Simulation summary

Q: What does PBE give for CoMnB2 (Amm2)?
A: The atomic volume is 8.1 Å³ per atom.

Q: What does PET-OMat-S (machine-learned potential) give for TlCuMnN2 (P-4m2)?
A: The formation energy from the elements is 0.26 eV/atom.

Task: estimate the PET-OMat-S (machine-learned potential) result for AgCuCd (Imma).
Answer: atomic volume 17.5 Å³ per atom

Task: estimate the PBEsol result for Zr2CSi (R-3m, no. 166).
Answer: N(E) within ~0.2 eV of EF 0.339 states/eV per atom and average Fermi velocity 5.771 10⁵ m/s

Task: estimate the PET-OMat-S (machine-learned potential) result for Cu5S4Se (R3m, no. 160).
Answer: elastic tensor component C44 13.46 GPa

Task: estimate the PBE result for CuPt-ordered InGaSb2 (-1.2% strain applied along the [0001] axis).
Answer: atomic volume 33.1 Å³ per atom

Q: What does r²SCAN give for body-centered tetragonal ZnO (ε_biax = +2% in the (001) plane)?
A: The atomic volume is 12.6 Å³ per atom.
In experiments on unstrained ZnO (P63mc), the volume is 11.90 Å³/atom (293 K, diffraction).

Q: What does vdW-DF-C09 give for 1T-NbTe2 (P-3m1, no. 164) (ε_biax = -1.5% in the (0001) plane)?
A: The atomic volume is 25.9 Å³ per atom.
In the lab, unstrained NbTe2 (C2/m) shows a volume of 26.20 Å³/atom (diffraction).

Task: estimate the SevenNet-l3i5 (machine-learned potential) result for magnesium zinc oxide (MgZnO2) (Pmm2, no. 25) (atomic ordering with Pmm2 symmetry).
Answer: formation energy from the elements -2.02 eV/atom

Q: What does HSE06@PBE give for In2AlSb3 (I-4m2)?
A: The computed direct gap Eg,dir is 0.835 eV.

Task: estimate the GFN1-xTB (tight binding) result for Ga6AlP2As5 (Cm) (+1% uniaxial strain along [100], other dimensions held).
Answer: ΔE vs. the undeformed cell 0.648 meV atom⁻¹ and uniaxial tensile stress (negative in compression) 0.903 GPa

Q: What does PET-OMAD-S (machine-learned potential) give for sodium tin arsenide (NaSn2As2) (R-3m, no. 166) (-1.2% strain applied along the [1-100] axis)?
A: The atomic volume is 25.4 Å³ per atom.
In experiments on unstrained NaSn2As2 (R-3m), the volume is 25.55 Å³/atom (diffraction).

Q: What does GFN1-xTB (tight binding) give for AlB3N4 (P3m1, no. 156) (ε_biax = -2% in the (11-20) plane)?
A: The ΔE vs. the undeformed cell is 12.27 meV atom⁻¹ and the mean in-plane stress (negative in compression) is -14.02 GPa.

Q: What does CHGNet 0.3.0 (machine-learned potential) give for strontium titanium oxide (SrTiO3) (P63/mmc, no. 194) (+3.6% biaxial (0001) strain at constant perpendicular cell length)?
A: The ΔE vs. the undeformed cell is 30.33 meV atom⁻¹ and the mean in-plane stress (negative in compression) is 9.990 GPa.

Q: What does Stillinger-Weber (force field) give for Hg4Se3Te (P3m1, no. 156) (using the Cd4Se3Te cell parameters)?
A: The GH is 16.68 GPa, the E_VRH is 44.98 GPa, the elastic tensor component C11 is 70.99 GPa, the elastic tensor component C12 is 38.87 GPa, the elastic tensor component C13 is 36.44 GPa and the elastic tensor component C33 is 78.78 GPa.

Task: estimate the r²SCAN result for zirconium titanium nickel silicide (ZrTi2NiSi4) (Pm, no. 6) ([100], [010] shear strain component = +4.5%).
Answer: N(E) within ~0.2 eV of EF 0.519 states/eV per atom

Task: estimate the AM05 result for GeTiO4 (P-4m2, no. 115).
Answer: atomic volume 9.8 Å³ per atom

Q: What does LDA give for CsCl-type AlRh (remark: doubtful)?
A: The N(E) within ~0.2 eV of EF is 0.272 states/eV per atom and the average Fermi velocity is 5.459 10⁵ m/s.

Q: What does PBE give for a sheet of CaH2O2 (+0.75% biaxial strain in its plane)?
A: The ΔE vs. the undeformed cell is 0.233 meV atom⁻¹ and the mean in-plane 2D stress (positive = tensile) is 0.451 N/m.

Task: estimate the r²SCAN result for hafnium titanium tungsten nitride (HfTi2W3N6) (P3m1, no. 156) (ε_biax = -1% in the (0001) plane).
Answer: (0001) out-of-plane strain 0.572 %

Q: What does r²SCAN give for Zn2VP2O9 (I4cm, no. 108)?
A: The net magnetic moment μ is 0.07 μB/atom.

Q: What does PET-MAD-S 1.6 (machine-learned potential) give for BaHfGe2Cl (Cc) (+2.4% uniaxial strain along [100])?
A: The ΔE vs. the undeformed cell is 2.461 meV atom⁻¹ and the uniaxial tensile stress (negative in compression) is 1.301 GPa.

Q: What does vdW-DF-cx give for mercury antimonide (HgSb3) (I4/mmm, no. 139) (remark: doubtful)?
A: The N(E) within ~0.2 eV of EF is 0.529 states/eV per atom.

Q: What does LDA give for L10 NiCu?
A: The product of resistivity and electron mean free path along the c direction is 9.100 10⁻¹⁶ Ω m².